Computed values

r²SCAN run on La₅Ni₂Cu₅ (C2/m) finished: average volume per atom = 22.3 Å³ per atom
r2SCAN+rVV10 run on Hg₂CdTe₂Se (Imm2) finished: average volume per atom = 32.6 Å³ per atom
r²SCAN run on Zr2TaFe8Al (R3m) finished: average volume per atom = 13.9 Å³ per atom
PBEsol run on Tc₅Si₃ (I4/mcm) finished: average volume per atom = 13.2 Å³ per atom
HSE06 run on In₁₁TiW₁₂O₄₈ (Cmmm) finished: average volume per atom = 11.9 Å³ per atom
HSE06 run on Ca4Nb2O9 (P21/c) finished: average volume per atom = 12.8 Å³ per atom
r²SCAN run on Ba₄Cu (Cmce) finished: average volume per atom = 55.4 Å³ per atom
r²SCAN run on Ni20Zn3B6 (Fm-3m) finished: average volume per atom = 9.7 Å³ per atom [measured: volume = 10.14 Å³/atom (diffraction)]
r2SCAN+rVV10 run on Sc3RhAl3Ge2 (P-62m) finished: average volume per atom = 17.2 Å³ per atom
r2SCAN+rVV10 run on Rb₂AgVS₄ (Fddd) finished: average volume per atom = 27.5 Å³ per atom [measured: volume = 28.16 Å³/atom (diffraction)]
r²SCAN run on BaCu4As3 (P4/mmm) finished: average volume per atom = 18.8 Å³ per atom
r2SCANh run on Zn₃Ni₃₆RhO₄₀ (P1̄) finished: average volume per atom = 9.1 Å³ per atom
r2SCANh run on Sc₂MoO₆ (P4₂/mnm) finished: average volume per atom = 11.6 Å³ per atom
r²SCAN run on RbAu3Ga2 (Pnma) finished: average volume per atom = 22.2 Å³ per atom [measured: volume = 21.82 Å³/atom (293 K, diffraction)]
r2SCAN+rVV10 run on SrCu₂Sn₂ (C2/m) finished: average volume per atom = 22.0 Å³ per atom
r²SCAN run on Sc6OsO12 (R-3) finished: average volume per atom = 11.3 Å³ per atom